Simulation summary

1. WSSe (space group P-6m2), +3% biaxial strain in the (0001) plane: PBE+D3(BJ) lattice constant a 3.309 Å, lattice constant c 24.67 Å, density 8.373 g/cm³, mean distance to the nearest neighbour 2.482 Å, shortest distance from W to its first shell of neighbours 2.434 Å, longest distance from W to its first shell of neighbours 2.547 Å
2. GeS4Sb2 (space group R3m, #160), at 6 GPa: rVV10 lattice constant a 3.826 Å, lattice constant c 35.94 Å, density 4.858 g/cm³, mean distance to the nearest neighbour 2.643 Å, shortest distance from Ge to its first shell of neighbours 2.509 Å, longest distance from Ge to its first shell of neighbours 2.509 Å
3. Co4DyFe (space group P-6m2, #187): GGA-PBEsol lattice constant a 4.822 Å, lattice constant c 3.914 Å, density 9.564 g/cm³, mean distance to the nearest neighbour 2.462 Å, shortest distance from Co to its first shell of neighbours 2.395 Å, longest distance from Co to its first shell of neighbours 2.428 Å
4. KLaO4Ti (space group P4/nmm, #129): GGA-PBEsol lattice constant a 3.816 Å, lattice constant c 13.41 Å, density 4.928 g/cm³, mean distance to the nearest neighbour 2.108 Å [expt.: a = 3.841, c = 13.47 Å (298 K, diffraction)]